Calculated properties

formula; symmetry; case; method; remark; result; measured
Cu2O5Zn3; R3m; -; PBEsol; -; DOS within ~0.2 eV of EF 0.542 states/eV per atom; -
Li2IrIn; F-43m; at 5 GPa; r2SCAN; -; mean atomic volume 14.6 A^3/atom; Li2IrIn (Fm-3m) at ambient pressure: volume 17.01 Å³/atom (diffraction)
ordered Mg0.375Cd0.625O; Pm; constrained to the Mg3Zn5O8 lattice; PW91; -; computed Eg (direct) 0.604 eV; -
stannic oxide; P3_221; constrained to the TiO2 lattice; PBE0; -; computed Eg (direct) 4.370 eV; unstrained SnO2 (P42/mnm): band gap 3.6 eV (bulk)
AlN2W; P3m1; +1.2% isotropic strain within the (0001) plane; AM05; -; "DOS within ~0.2 eV of EF 0.679 states/eV per atom; average Fermi velocity 2.433 10⁵ m/s; E(ε) − E(0) 4.219 meV per atom; avg. in-plane stress (+ = tension) 5.245 GPa"; -
ZrPtS2Se2; Pm; -; r2SCAN+rVV10; -; computed band gap Eg 0.47 eV; -
Hf2N5Nb2Ru; R3m; constrained to the Hf2ZrNb2N5 lattice; PBEsol; doubtful; DOS within ~0.2 eV of EF 0.328 states/eV per atom; -
Co2Ta; Fd-3m; -; LDA; -; net magnetization 0.06 Bohr magnetons per atom; -
KLiTa2O6; R3; at 6 GPa; HSE06@PBE; -; computed band gap Eg 4.83 eV; -
Co3Ga3MnPb; R3; -; r2SCAN+rVV10; -; highest spin magnetic moment among all atomic sites 3.460 μ_B; -
Ge2MoCrTe6; -; sheet; PBE; -; ionisation energy 5.05 eV; -
S2Se2TiW; P-6m2; -; PBE+D3(BJ); -; "mass density 6.587 g cm⁻³; average distance from each atom to its closest neighbor 2.476 Å; unit cell dimension a 3.270 Å; lattice parameter c 12.35 Å; mean bond length between the Ti site and its 6 nearest neighbours 2.520 Å"; -